DFT results

PW91 run on V6GaSn (space group Pm-3), no spin (remark: doubtful: it includes the strain energy of another functional's geometry) finished: relative energy vs. FM start = 4.29 meV per V atom
PBEsol run on tetragonal MnFeNi6 (space group P4/mmm), (001) in-plane biaxial strain of +1% finished: unit-cell edge length a = 3.535 Å, c-axis lattice parameter = 6.929 Å, density = 8.877 g/cm3, mean nearest-neighbour distance = 2.465 Å, shortest Mn nearest-neighbour distance = 2.495 Å, longest Mn–neighbour distance in the first coordination sphere = 2.500 Å
MACE-MPA-0 (machine-learned potential) run on B2 MnZn (space group Pm-3m) finished: mean atomic volume = 13.7 Å³/atom; vs experiment: volume 14.47 Å³/atom (diffraction)
PBEsol run on tetragonal MnFe6Ni (space group P4/mmm) finished: magnetic moment per atom = 1.95 Bohr magnetons per atom
PBE run on cementite (Fe3C) (space group Pnma), +2% uniaxial strain along [001], other dimensions held finished: mean nearest-neighbour distance = 2.000 Å, shortest C nearest-neighbour distance = 1.982 Å, longest C–neighbour distance in the first coordination sphere = 2.020 Å
PBEsol run on epsilon-Au3In, under uniaxial strain of +2.4% in the [100] direction finished: density of electronic states g(E) within roughly 0.2 eV on either side of the Fermi level = 0.314 states/eV per atom, strain energy Es = 1.724 meV/atom, applied uniaxial stress (σ > 0 for tension) = 1.576 GPa
HSE06@PBE run on MgZrTa2O8 (space group Cm) finished: theoretical minimum direct band gap = 5.225 eV
PBEsol run on trigonal BAlPSb (space group P3m1), at 4 GPa finished: unit-cell edge length a = 3.685 Å, c-axis lattice parameter = 25.10 Å, density = 4.286 g/cm3, mean nearest-neighbour distance = 2.224 Å, mean first-shell distance at the P site = 2.227 Å